Calculated properties

Compound; Space group; Case; Functional; Remark; Result; experimental value
Ge3Ga2Se6; No. 160; -; MS2; -; calculated band gap 0.00 eV; -
CaMnFeP2; No. 119; +1% (001) biaxial strain; WC; -; volume 14.4 Å³ per atom; -
beta-silicon nitride; -; under uniaxial strain of -1% in the [0001] direction; SevenNet-0 (machine-learned potential); -; volume 10.6 Å³ per atom; unstrained Si3N4 (P63/m): volume 10.40 Å³/atom (295 K, diffraction)
CaCdGe; P-62m; -; DFT-LDA; doubtful; density of states within about 0.2 eV of the Fermi level 0.132 states/eV per atom; -
Cu2NI; No. 115; -; SevenNet-l3i5 (machine-learned potential); doubtful: it relaxed to a cell whose proportions differ from the given one's by over 8%; formation energy 0.39 eV per atom; -
Sn4SiGe5; No. 44; -; GFN1-xTB (tight binding); -; volume 27.2 Å³ per atom; -
C3Si; P-4m2; +1% biaxial strain in the (001) plane; HSE06 hybrid DFT; -; calculated smallest direct gap 2.766 eV; -
HfZrTi2O8; No. 21; under uniaxial strain of +2.4% in the [001] direction; DFT (PBEsol); -; calculated smallest direct gap 2.189 eV; -